{"compound": "Sc2Ti3Si4", "space_group": "P21/c, no. 14", "method": "r²SCAN", "ρph(300 K) along the most conductive axis [μΩ cm]": 59.55}
{"compound": "CaZnGe", "space_group": "P63/mmc, no. 194", "method": "r²SCAN", "magnetization M [Bohr magnetons per atom]": 0.00}
{"compound": "WMo2O6", "space_group": "P21/c, no. 14", "method": "HSE", "theoretical energy band gap [eV]": 0.00}
{"compound": "MoRu3", "space_group": "P-6m2, no. 187", "method": "r²SCAN", "modulus of rigidity [GPa]": 151, "modulus of elasticity in tension [GPa]": 391}
{"compound": "(0 0 1) Fe8Co2Si surface", "space_group": "C2/m, no. 12", "method": "r²SCAN", "work function [eV]": 4.23}
{"compound": "Ba2Ag2Se3", "space_group": "C2/m, no. 12", "method": "HSE", "theoretical energy band gap [eV]": 2.05}
{"compound": "BaCaAlF7", "space_group": "P2/c", "method": "Boltzmann equation in r2SCAN", "r2SCAN BTE coherent share of κ_lat at 300 K [%]": 27.00, "ratio of maximum to minimum directional lattice thermal conductivity at 300 K from the Boltzmann transport equation with the r2SCAN functional": 1.20, "lowest principal lattice thermal conductivity at 300 K from the phonon Boltzmann equation with r2SCAN force constants [W/(m K)]": 1.36, "mean relative phonon linewidth at 300 K (r2SCAN) [%]": 3.6, "r2SCAN direction-averaged lattice thermal conductivity κL at 300 K [W/(m K)]": 1.5}
{"compound": "GaNb4Se8", "space_group": "F-43m", "system": "compare: mixture", "method": "DFT-LDA", "LDA equilibrium volume [Å^3/atom]": 20.89, "LDA formation energy [eV per atom]": -0.852, "highest LDA on-site magnetic moment [Bohr magnetons]": 0.00, "lab value": "volume 21.76 Å³/atom (diffraction)"}
{"compound": "orthorhombic ruthenium diboride", "method": "r2SCAN, with independent particles", "extinction coefficient k of the film at 193 nm": 2.07, "real part of the film's complex refractive index at 193 nm": 2.04, "thickness giving an optical density (OD) of 3 at a wavelength of 193 nm [nm]": 51}
{"compound": "RbCrV2O7", "space_group": "P2/c, no. 13", "method": "Boltzmann equation in r2SCAN+U", "remark": "without scattering by spins", "ratio of maximum to minimum directional lattice thermal conductivity at 300 K from the Boltzmann transport equation with r2SCAN+U": 4.01, "r2SCAN+U BTE phonon thermal conductivity κph in the direction of poorest heat conduction at 300 K [W/(m K)]": 1.40, "isotropically averaged lattice contribution to the thermal conductivity at 300 K (DFT+U, r2SCAN functional) [W/(m K)]": 3.90}
{"compound": "(2 1 1) Hf4MoIr3 surface", "space_group": "Im-3m, no. 229", "method": "r²SCAN", "surface formation energy [J m⁻²]": 2.40}
{"compound": "Pd4AuB", "space_group": "C2/c, no. 15", "method": "r²SCAN", "modulus of rigidity [GPa]": 47, "modulus of elasticity in tension [GPa]": 130}